DFT results

When rhombohedral Na2ZnGaH2 (No. 160) is calculated with PBEsol, harmonic, the lowest Γ-point optical phonon frequency (PBEsol, negative if imaginary) is 134 cm⁻¹, the PBEsol maximum zone-center phonon frequency without the nonanalytic term is 1327 cm⁻¹, the lowest cell-doubling zone-boundary phonon frequency from PBEsol (imaginary frequencies given as negative) is 44 cm⁻¹, the most negative phonon frequency (PBEsol, 0 if no imaginary modes) is 0 cm⁻¹, the maximum lattice vibrational frequency at the PBEsol level is 1333 cm⁻¹ and the mean vibrational frequency calculated with the PBEsol functional is 351 cm⁻¹.
We ran PBEsol, harmonic on tetragonal SrMg3Ga (No. 129) and found that its lowest Γ-point optical phonon frequency (PBEsol, negative if imaginary) is 67 cm⁻¹, its PBEsol maximum zone-center phonon frequency without the nonanalytic term is 257 cm⁻¹, its lowest cell-doubling zone-boundary phonon frequency from PBEsol (imaginary frequencies given as negative) is 36 cm⁻¹, its most negative phonon frequency (PBEsol, 0 if no imaginary modes) is 0 cm⁻¹, its maximum lattice vibrational frequency at the PBEsol level is 271 cm⁻¹ and its mean vibrational frequency calculated with the PBEsol functional is 151 cm⁻¹.
We ran PBEsol, harmonic on orthorhombic CsAc2CuTeS3 (No. 63) (element: Cu) and found that its lowest Γ-point optical phonon frequency (PBEsol, negative if imaginary) is -57 cm⁻¹, its PBEsol maximum zone-center phonon frequency without the nonanalytic term is 329 cm⁻¹, its lowest cell-doubling zone-boundary phonon frequency from PBEsol (imaginary frequencies given as negative) is -57 cm⁻¹, its most negative phonon frequency (PBEsol, 0 if no imaginary modes) is -57 cm⁻¹ and its maximum lattice vibrational frequency at the PBEsol level is 335 cm⁻¹.
When hexagonal Ir2HgTe (No. 187) (element: Te) is calculated with PBEsol, harmonic, the lowest Γ-point optical phonon frequency (PBEsol, negative if imaginary) is 103 cm⁻¹, the PBEsol maximum zone-center phonon frequency without the nonanalytic term is 168 cm⁻¹, the lowest cell-doubling zone-boundary phonon frequency from PBEsol (imaginary frequencies given as negative) is 36 cm⁻¹, the most negative phonon frequency (PBEsol, 0 if no imaginary modes) is 0 cm⁻¹, the maximum lattice vibrational frequency at the PBEsol level is 200 cm⁻¹ and the mean vibrational frequency calculated with the PBEsol functional is 118 cm⁻¹.
When O2-LiCoO2 (No. 186) (element: Li) is calculated with PBEsol, harmonic, the lowest Γ-point optical phonon frequency (PBEsol, negative if imaginary) is 62 cm⁻¹, the PBEsol maximum zone-center phonon frequency without the nonanalytic term is 629 cm⁻¹, the lowest cell-doubling zone-boundary phonon frequency from PBEsol (imaginary frequencies given as negative) is 43 cm⁻¹, the most negative phonon frequency (PBEsol, 0 if no imaginary modes) is 0 cm⁻¹, the maximum lattice vibrational frequency at the PBEsol level is 631 cm⁻¹ and the mean vibrational frequency calculated with the PBEsol functional is 413 cm⁻¹. Experiment gives LiCoO2 (rhombohedral layered, R-3m) a highest zone-centre phonon of 595 cm⁻¹ (Raman spectroscopy).
We ran PBEsol, harmonic on cubic ZrGe (No. 225) and found that its lowest Γ-point optical phonon frequency (PBEsol, negative if imaginary) is 252 cm⁻¹, its PBEsol maximum zone-center phonon frequency without the nonanalytic term is 252 cm⁻¹, its lowest cell-doubling zone-boundary phonon frequency from PBEsol (imaginary frequencies given as negative) is 98 cm⁻¹, its most negative phonon frequency (PBEsol, 0 if no imaginary modes) is 0 cm⁻¹, its maximum lattice vibrational frequency at the PBEsol level is 252 cm⁻¹ and its mean vibrational frequency calculated with the PBEsol functional is 181 cm⁻¹.
When tetragonal NaAu4Zn2 (No. 139) is calculated with PBEsol, harmonic, the lowest Γ-point optical phonon frequency (PBEsol, negative if imaginary) is 35 cm⁻¹, the PBEsol maximum zone-center phonon frequency without the nonanalytic term is 216 cm⁻¹, the lowest cell-doubling zone-boundary phonon frequency from PBEsol (imaginary frequencies given as negative) is 28 cm⁻¹, the most negative phonon frequency (PBEsol, 0 if no imaginary modes) is 0 cm⁻¹, the maximum lattice vibrational frequency at the PBEsol level is 217 cm⁻¹ and the mean vibrational frequency calculated with the PBEsol functional is 110 cm⁻¹.
We ran PBEsol, harmonic on tetragonal ZrAs2 (No. 129) and found that its lowest Γ-point optical phonon frequency (PBEsol, negative if imaginary) is 71 cm⁻¹, its PBEsol maximum zone-center phonon frequency without the nonanalytic term is 234 cm⁻¹, its lowest cell-doubling zone-boundary phonon frequency from PBEsol (imaginary frequencies given as negative) is 36 cm⁻¹, its most negative phonon frequency (PBEsol, 0 if no imaginary modes) is 0 cm⁻¹, its maximum lattice vibrational frequency at the PBEsol level is 241 cm⁻¹ and its mean vibrational frequency calculated with the PBEsol functional is 167 cm⁻¹. Measurements on ZrAs2 (orthorhombic PbCl2-type, Pnma) find a highest zone-centre phonon of 276 cm⁻¹ (single crystal, 300 K, polarised Raman scattering).
We ran PBEsol, harmonic on CuBO2 delafossite (element: Cu) and found that its lowest Γ-point optical phonon frequency (PBEsol, negative if imaginary) is -212 cm⁻¹, its PBEsol maximum zone-center phonon frequency without the nonanalytic term is 910 cm⁻¹, its lowest cell-doubling zone-boundary phonon frequency from PBEsol (imaginary frequencies given as negative) is -250 cm⁻¹, its most negative phonon frequency (PBEsol, 0 if no imaginary modes) is -307 cm⁻¹ and its maximum lattice vibrational frequency at the PBEsol level is 1064 cm⁻¹.
When tetragonal LiMo2Al5 (No. 123) is calculated with PBEsol, harmonic, the lowest Γ-point optical phonon frequency (PBEsol, negative if imaginary) is 147 cm⁻¹, the PBEsol maximum zone-center phonon frequency without the nonanalytic term is 514 cm⁻¹, the lowest cell-doubling zone-boundary phonon frequency from PBEsol (imaginary frequencies given as negative) is 93 cm⁻¹, the most negative phonon frequency (PBEsol, 0 if no imaginary modes) is 0 cm⁻¹, the maximum lattice vibrational frequency at the PBEsol level is 517 cm⁻¹ and the mean vibrational frequency calculated with the PBEsol functional is 283 cm⁻¹.
When BaO (P63/mmc) is calculated with PBEsol, harmonic, the lowest Γ-point optical phonon frequency (PBEsol, negative if imaginary) is 76 cm⁻¹, the PBEsol maximum zone-center phonon frequency without the nonanalytic term is 253 cm⁻¹, the lowest cell-doubling zone-boundary phonon frequency from PBEsol (imaginary frequencies given as negative) is 34 cm⁻¹, the most negative phonon frequency (PBEsol, 0 if no imaginary modes) is 0 cm⁻¹, the maximum lattice vibrational frequency at the PBEsol level is 418 cm⁻¹ and the mean vibrational frequency calculated with the PBEsol functional is 173 cm⁻¹. When BaO (Fm-3m) is measured, the highest zone-centre phonon is 146 cm⁻¹ (infrared TO mode).
We ran PBEsol, harmonic on tetragonal PdAuAl4 (No. 141) and found that its lowest Γ-point optical phonon frequency (PBEsol, negative if imaginary) is 89 cm⁻¹, its PBEsol maximum zone-center phonon frequency without the nonanalytic term is 324 cm⁻¹, its lowest cell-doubling zone-boundary phonon frequency from PBEsol (imaginary frequencies given as negative) is 56 cm⁻¹, its most negative phonon frequency (PBEsol, 0 if no imaginary modes) is 0 cm⁻¹, its maximum lattice vibrational frequency at the PBEsol level is 324 cm⁻¹ and its mean vibrational frequency calculated with the PBEsol functional is 204 cm⁻¹.
We ran PBEsol, harmonic on trigonal Ca2Cd2N (No. 164) (element: Cd) and found that its lowest Γ-point optical phonon frequency (PBEsol, negative if imaginary) is 45 cm⁻¹, its PBEsol maximum zone-center phonon frequency without the nonanalytic term is 442 cm⁻¹, its lowest cell-doubling zone-boundary phonon frequency from PBEsol (imaginary frequencies given as negative) is -4 cm⁻¹, its most negative phonon frequency (PBEsol, 0 if no imaginary modes) is -23 cm⁻¹ and its maximum lattice vibrational frequency at the PBEsol level is 490 cm⁻¹.
We ran PBEsol, harmonic on half-Heusler MgAuSn (No. 216) and found that its lowest Γ-point optical phonon frequency (PBEsol, negative if imaginary) is 132 cm⁻¹, its PBEsol maximum zone-center phonon frequency without the nonanalytic term is 210 cm⁻¹, its lowest cell-doubling zone-boundary phonon frequency from PBEsol (imaginary frequencies given as negative) is 48 cm⁻¹, its most negative phonon frequency (PBEsol, 0 if no imaginary modes) is 0 cm⁻¹, its maximum lattice vibrational frequency at the PBEsol level is 223 cm⁻¹ and its mean vibrational frequency calculated with the PBEsol functional is 136 cm⁻¹.
When tetragonal LaZn2Sn2 (No. 139) is calculated with PBEsol, harmonic, the lowest Γ-point optical phonon frequency (PBEsol, negative if imaginary) is 66 cm⁻¹, the PBEsol maximum zone-center phonon frequency without the nonanalytic term is 247 cm⁻¹, the lowest cell-doubling zone-boundary phonon frequency from PBEsol (imaginary frequencies given as negative) is 45 cm⁻¹, the most negative phonon frequency (PBEsol, 0 if no imaginary modes) is 0 cm⁻¹, the maximum lattice vibrational frequency at the PBEsol level is 249 cm⁻¹ and the mean vibrational frequency calculated with the PBEsol functional is 110 cm⁻¹.
When cubic LiNiAl2 (No. 225) (element: Li) is calculated with PBEsol, harmonic, the lowest Γ-point optical phonon frequency (PBEsol, negative if imaginary) is 221 cm⁻¹, the PBEsol maximum zone-center phonon frequency without the nonanalytic term is 486 cm⁻¹, the lowest cell-doubling zone-boundary phonon frequency from PBEsol (imaginary frequencies given as negative) is 137 cm⁻¹, the most negative phonon frequency (PBEsol, 0 if no imaginary modes) is 0 cm⁻¹, the maximum lattice vibrational frequency at the PBEsol level is 511 cm⁻¹ and the mean vibrational frequency calculated with the PBEsol functional is 288 cm⁻¹.
When AlB2-type ScB2 (P6/mmm) is calculated with PBEsol, harmonic, the lowest Γ-point optical phonon frequency (PBEsol, negative if imaginary) is 427 cm⁻¹, the PBEsol maximum zone-center phonon frequency without the nonanalytic term is 780 cm⁻¹, the lowest cell-doubling zone-boundary phonon frequency from PBEsol (imaginary frequencies given as negative) is 265 cm⁻¹, the most negative phonon frequency (PBEsol, 0 if no imaginary modes) is 0 cm⁻¹, the maximum lattice vibrational frequency at the PBEsol level is 803 cm⁻¹ and the mean vibrational frequency calculated with the PBEsol functional is 492 cm⁻¹.
We ran PBEsol, harmonic on hexagonal V3MoP4 (No. 187) and found that its lowest Γ-point optical phonon frequency (PBEsol, negative if imaginary) is 145 cm⁻¹, its PBEsol maximum zone-center phonon frequency without the nonanalytic term is 436 cm⁻¹, its lowest cell-doubling zone-boundary phonon frequency from PBEsol (imaginary frequencies given as negative) is 73 cm⁻¹, its most negative phonon frequency (PBEsol, 0 if no imaginary modes) is 0 cm⁻¹, its maximum lattice vibrational frequency at the PBEsol level is 438 cm⁻¹ and its mean vibrational frequency calculated with the PBEsol functional is 307 cm⁻¹.
When trigonal ZnNiF6 (No. 149) is calculated with PBEsol, harmonic, the lowest Γ-point optical phonon frequency (PBEsol, negative if imaginary) is 127 cm⁻¹, the PBEsol maximum zone-center phonon frequency without the nonanalytic term is 601 cm⁻¹, the lowest cell-doubling zone-boundary phonon frequency from PBEsol (imaginary frequencies given as negative) is 69 cm⁻¹, the most negative phonon frequency (PBEsol, 0 if no imaginary modes) is 0 cm⁻¹, the maximum lattice vibrational frequency at the PBEsol level is 654 cm⁻¹ and the mean vibrational frequency calculated with the PBEsol functional is 313 cm⁻¹.
When rutile CoF2 is calculated with PBEsol, harmonic, the lowest Γ-point optical phonon frequency (PBEsol, negative if imaginary) is 71 cm⁻¹, the PBEsol maximum zone-center phonon frequency without the nonanalytic term is 453 cm⁻¹, the lowest cell-doubling zone-boundary phonon frequency from PBEsol (imaginary frequencies given as negative) is 68 cm⁻¹, the most negative phonon frequency (PBEsol, 0 if no imaginary modes) is 0 cm⁻¹, the maximum lattice vibrational frequency at the PBEsol level is 456 cm⁻¹ and the mean vibrational frequency calculated with the PBEsol functional is 253 cm⁻¹.
We ran PBEsol, harmonic on LaCo2NiB2 (Cmmm) and found that its lowest Γ-point optical phonon frequency (PBEsol, negative if imaginary) is 121 cm⁻¹, its PBEsol maximum zone-center phonon frequency without the nonanalytic term is 560 cm⁻¹, its lowest cell-doubling zone-boundary phonon frequency from PBEsol (imaginary frequencies given as negative) is 42 cm⁻¹, its most negative phonon frequency (PBEsol, 0 if no imaginary modes) is 0 cm⁻¹, its maximum lattice vibrational frequency at the PBEsol level is 613 cm⁻¹ and its mean vibrational frequency calculated with the PBEsol functional is 278 cm⁻¹.
We ran PBEsol, harmonic on cubic LiPd2Sb (No. 225) (element: Sb) and found that its lowest Γ-point optical phonon frequency (PBEsol, negative if imaginary) is 108 cm⁻¹, its PBEsol maximum zone-center phonon frequency without the nonanalytic term is 343 cm⁻¹, its lowest cell-doubling zone-boundary phonon frequency from PBEsol (imaginary frequencies given as negative) is 42 cm⁻¹, its most negative phonon frequency (PBEsol, 0 if no imaginary modes) is 0 cm⁻¹, its maximum lattice vibrational frequency at the PBEsol level is 347 cm⁻¹ and its mean vibrational frequency calculated with the PBEsol functional is 165 cm⁻¹.
We ran PBEsol, harmonic on tetragonal Tm4RhHg3 (No. 123) (element: Rh) and found that its lowest Γ-point optical phonon frequency (PBEsol, negative if imaginary) is -17 cm⁻¹, its PBEsol maximum zone-center phonon frequency without the nonanalytic term is 131 cm⁻¹, its lowest cell-doubling zone-boundary phonon frequency from PBEsol (imaginary frequencies given as negative) is -24 cm⁻¹, its most negative phonon frequency (PBEsol, 0 if no imaginary modes) is -24 cm⁻¹ and its maximum lattice vibrational frequency at the PBEsol level is 139 cm⁻¹.
When NaLi3(SO4)2 (P-3) is calculated with PBEsol, harmonic, the lowest Γ-point optical phonon frequency (PBEsol, negative if imaginary) is 61 cm⁻¹, the PBEsol maximum zone-center phonon frequency without the nonanalytic term is 1178 cm⁻¹, the lowest cell-doubling zone-boundary phonon frequency from PBEsol (imaginary frequencies given as negative) is 35 cm⁻¹, the most negative phonon frequency (PBEsol, 0 if no imaginary modes) is 0 cm⁻¹, the maximum lattice vibrational frequency at the PBEsol level is 1242 cm⁻¹ and the mean vibrational frequency calculated with the PBEsol functional is 457 cm⁻¹.
When tetragonal BaPd2Sb2 (No. 139) is calculated with PBEsol, harmonic, the lowest Γ-point optical phonon frequency (PBEsol, negative if imaginary) is -42 cm⁻¹, the PBEsol maximum zone-center phonon frequency without the nonanalytic term is 172 cm⁻¹, the lowest cell-doubling zone-boundary phonon frequency from PBEsol (imaginary frequencies given as negative) is -38 cm⁻¹, the most negative phonon frequency (PBEsol, 0 if no imaginary modes) is -42 cm⁻¹ and the maximum lattice vibrational frequency at the PBEsol level is 172 cm⁻¹.
We ran PBEsol, harmonic on tetragonal SrPd2H3 (No. 139) (element: H) and found that its lowest Γ-point optical phonon frequency (PBEsol, negative if imaginary) is 109 cm⁻¹, its PBEsol maximum zone-center phonon frequency without the nonanalytic term is 1056 cm⁻¹, its lowest cell-doubling zone-boundary phonon frequency from PBEsol (imaginary frequencies given as negative) is -46 cm⁻¹ and its maximum lattice vibrational frequency at the PBEsol level is 1096 cm⁻¹.
We ran PBEsol, harmonic on cubic WTc (No. 221) and found that its lowest Γ-point optical phonon frequency (PBEsol, negative if imaginary) is 74 cm⁻¹, its PBEsol maximum zone-center phonon frequency without the nonanalytic term is 74 cm⁻¹, its lowest cell-doubling zone-boundary phonon frequency from PBEsol (imaginary frequencies given as negative) is 86 cm⁻¹, its largest-magnitude imaginary phonon wavenumber from PBEsol (written as a negative number, 0 if there is none) is 0 cm⁻¹, its maximum lattice vibrational frequency at the PBEsol level is 229 cm⁻¹ and its mean vibrational frequency calculated with the PBEsol functional is 133 cm⁻¹.
When rhombohedral NaSnP (No. 160) (element: Na) is calculated with PBEsol, harmonic, the lowest Γ-point optical phonon frequency (PBEsol, negative if imaginary) is 93 cm⁻¹, the PBEsol maximum zone-center phonon frequency without the nonanalytic term is 310 cm⁻¹, the lowest cell-doubling zone-boundary phonon frequency from PBEsol (imaginary frequencies given as negative) is 33 cm⁻¹, the most negative phonon frequency (PBEsol, 0 if no imaginary modes) is 0 cm⁻¹, the maximum lattice vibrational frequency at the PBEsol level is 321 cm⁻¹ and the mean vibrational frequency calculated with the PBEsol functional is 161 cm⁻¹.
When orthorhombic CuNi3O4 (No. 65) is calculated with PBEsol, harmonic, the lowest Γ-point optical phonon frequency (PBEsol, negative if imaginary) is 134 cm⁻¹, the PBEsol maximum zone-center phonon frequency without the nonanalytic term is 475 cm⁻¹, the lowest cell-doubling zone-boundary phonon frequency from PBEsol (imaginary frequencies given as negative) is 78 cm⁻¹, the most negative phonon frequency (PBEsol, 0 if no imaginary modes) is 0 cm⁻¹, the maximum lattice vibrational frequency at the PBEsol level is 475 cm⁻¹ and the mean vibrational frequency calculated with the PBEsol functional is 269 cm⁻¹.
We ran PBEsol, harmonic on monoclinic LiBeBr3 (No. 12) and found that its lowest Γ-point optical phonon frequency (PBEsol, negative if imaginary) is 38 cm⁻¹, its PBEsol maximum zone-center phonon frequency without the nonanalytic term is 544 cm⁻¹, its lowest cell-doubling zone-boundary phonon frequency from PBEsol (imaginary frequencies given as negative) is 25 cm⁻¹, its most negative phonon frequency (PBEsol, 0 if no imaginary modes) is 0 cm⁻¹, its maximum lattice vibrational frequency at the PBEsol level is 575 cm⁻¹ and its mean vibrational frequency calculated with the PBEsol functional is 195 cm⁻¹.
When BaSrNF (R3m) is calculated with PBEsol, harmonic, the lowest Γ-point optical phonon frequency (PBEsol, negative if imaginary) is 77 cm⁻¹, the PBEsol maximum zone-center phonon frequency without the nonanalytic term is 418 cm⁻¹, the lowest cell-doubling zone-boundary phonon frequency from PBEsol (imaginary frequencies given as negative) is 23 cm⁻¹, the most negative phonon frequency (PBEsol, 0 if no imaginary modes) is 0 cm⁻¹, the maximum lattice vibrational frequency at the PBEsol level is 462 cm⁻¹ and the mean vibrational frequency calculated with the PBEsol functional is 169 cm⁻¹.
We ran PBEsol, harmonic on ZrGeSb (P4/nmm) (element: Sb) and found that its lowest Γ-point optical phonon frequency (PBEsol, negative if imaginary) is 101 cm⁻¹, its PBEsol maximum zone-center phonon frequency without the nonanalytic term is 222 cm⁻¹, its lowest cell-doubling zone-boundary phonon frequency from PBEsol (imaginary frequencies given as negative) is 59 cm⁻¹, its most negative phonon frequency (PBEsol, 0 if no imaginary modes) is 0 cm⁻¹, its maximum lattice vibrational frequency at the PBEsol level is 227 cm⁻¹ and its mean vibrational frequency calculated with the PBEsol functional is 154 cm⁻¹.